Simulation summary

| Crystal | Symmetry | Case | Method | Remark | Result | measured |
|---|---|---|---|---|---|---|
| FePt2 | - | (10-10) film, about 13 Å thick | DFT-LDA | - | calculated energy gap 0.00 eV | - |
| Heusler GaCo₂Nb | - | (110) face, d_slab = 4.2 Å | CHGNet 0.3.0 (machine-learned potential) | - | surface energy σ 1.09 J/m² | - |
| Ni₂Sr₂Sb₂N | No. 2 | - | PBEsol+DMFT | - | largest persistent d-electron local moment in the paramagnet 0.104 Bohr magnetons; largest instantaneous d-shell magnetic moment 1.052 Bohr magnetons; QP mass enhancement 1.262 | - |
| VO₂ | No. 87 | - | r2SCAN meta-GGA | - | lattice constant a 10.03 Å; lattice parameter c 2.839 Å; volumetric mass density 3.860 g/cm3; average nearest-neighbor distance 1.841 Å; min. internuclear distance 1.829 Å | a = 8.476, c = 3.824 Å (VO2 (A_H)); VO2 (monoclinic, P21/c): density = 4.65 g/cm³ (X-ray density) |
| AuInSb | F-43m | - | DFT (PBEsol) | - | near-Fermi-level density of states (DOS, window half-width ≈ 0.2 eV) 0.563 states/eV per atom; avg. Fermi velocity vF 7.961 10⁵ m/s | - |
| Sn2S3 | P21/m | sheet, 2 layers | rSCAN | - | calculated energy gap 1.04 eV | bulk Sn2S3 (Pnma): band gap = 1.1 eV (single crystal, 300 K, indirect, XPS and IPES) |
| SrS | - | (001) film, ≈15 Å thick, Sr → Pb substitution at the outermost Sr sites | BLYP | - | EA 2.92 eV | - |
| Pb2ZnO2Cl2 | C2/m | sheet, 2 layers | TASK | - | calculated energy gap 4.23 eV | - |
| Zn₄HgSeTe₄ | No. 8 | (010) face, d_slab = 8.6 Å | DFT (PBEsol) | - | valence band maximum below the vacuum level 5.24 eV | - |
| α-SnO | No. 129 | point defect Y_{Sn}, 1/16 substitution | rVV10 | - | ΔE_sub -3.00 eV | - |
| Ti₃Ge | No. 223 | point defect Zn_{Ge}, 1/8 substitution | PET-OMAD-S (machine-learned potential) | - | ΔE_sub 1.44 eV | - |
| Ga₂PtZr | No. 62 | (001) face, d_slab = 14.8 Å | DFT (PBEsol) | - | near-Fermi-level density of states (DOS, window half-width ≈ 0.2 eV) 0.449 states/eV per atom | - |
| CrScMgS₄ | No. 74 | neutral point defect Cr_{Mg}, 28-atom simulation cell | r2SCAN meta-GGA | - | total magnetic moment per cell 16 Bohr magnetons; max. atomic spin moment ms 3.388 Bohr magnetons | - |
| Sr2Pd3 | Cmce | - | MACE-MPA-0 (machine-learned potential) | without LO-TO splitting | highest-frequency Γ mode without LO–TO splitting 202 cm-1 | - |
| SrZnBiSb | I4/mmm | (100) surface, 4.5 Å film | r2SCAN meta-GGA | - | surface energy σ 0.45 J/m² | - |
| Nb₂Ti | No. 139 | neutral point defect Nb_{Ti}, 27-atom simulation cell | MS0 | - | near-Fermi-level density of states (DOS, window half-width ≈ 0.4 eV) 1.521 states/eV per atom | - |
| K3ReH6 | Fm-3m | (110) surface, 6.0 Å film | optB88-vdW | - | work function 1.87 eV | - |
| Zn₂SiO₄-II | - | - | r2SCAN meta-GGA | - | cell volume per atom 11.4 A^3/atom | Zn2SiO4 (R-3): volume = 12.46 Å³/atom (diffraction) |
| GaTi₂C | No. 160 | (112̄0) face, d_slab = 7.6 Å | optB88-vdW | - | work function 3.12 eV | - |
| CoRu₅Sc₆ | No. 71 | (001) face, d_slab = 6.7 Å | HISS | doubtful: it includes the strain energy of another functional's geometry | surface energy σ 2.32 J/m² | - |
| SnAu₂In₂ | No. 11 | - | PET-OMAD-S (machine-learned potential) | - | bulk modulus B 70 GPa | - |
| Pb₃Mg₂S₃Se₂ | No. 166 | (112̄0) face, d_slab = 6.0 Å | DFT (PBEsol) | - | EA 4.37 eV | - |
| AlRhY₄ | No. 216 | - | HSE06 hybrid DFT | - | near-Fermi-level density of states (DOS, window half-width ≈ 0.4 eV) 0.604 states/eV per atom; G_Hill 32.05 GPa; E_VRH 82.70 GPa; elastic stiffness c11 109.3 GPa; elastic stiffness c12 43.82 GPa; elastic stiffness c44 31.61 GPa | - |
| Ag₈Ni | No. 139 | - | PBEsol+DMFT | - | largest persistent d-electron local moment in the paramagnet 0.481 Bohr magnetons; largest instantaneous d-shell magnetic moment 0.989 Bohr magnetons | - |
| PtCoMo₆ | No. 123 | neutral point defect Cᵢ, 32-atom simulation cell | optB88-vdW | - | near-Fermi-level density of states (DOS, window half-width ≈ 0.4 eV) 0.971 states/eV per atom | - |
| Al₅W₂ | No. 127 | neutral point defect Al_{W}, 42-atom simulation cell | r2SCAN meta-GGA | - | near-Fermi-level density of states (DOS, window half-width ≈ 0.4 eV) 0.348 states/eV per atom | - |
| merenskyite (PdTe₂) | - | point defect I_{Te}, I doping level: 5.56% | r2SCAN meta-GGA | - | lattice constant a 4.073 Å; lattice parameter c 5.287 Å; ⟨d⟩ from the doped site to its 3 NNs 2.820 Å; relative variation of the volume per atom 0.822 % | - |
| InAuNiSn | C2/m | (010) surface, 8.3 Å film | r²SCAN+rVV10 | - | near-Fermi-level density of states (DOS, window half-width ≈ 0.2 eV) 0.546 states/eV per atom | - |
| BiSb₇P₆Se₂ | No. 8 | - | r2SCAN meta-GGA | doubtful: it relaxed to a cell whose proportions differ from the given one's by over 8% | formation energy from the elements 0.09 eV/atom | - |
| HgCd₄S₄Se | No. 44 | (100) face, d_slab = 8.3 Å | HISS | - | valence band maximum below the vacuum level 6.62 eV | - |
| Ba3O2 | I41md | - | DFT (PBEsol) | - | cell volume per atom 35.6 A^3/atom | - |
| AlVLa₃S₇ | No. 173 | - | HSE06 hybrid DFT | not the ground state | calculated largest energy gap near the Fermi level 1.965 eV; calculated E_gap (HOMO-LUMO) 1.965 eV; max. atomic spin moment ms 2.517 Bohr magnetons | - |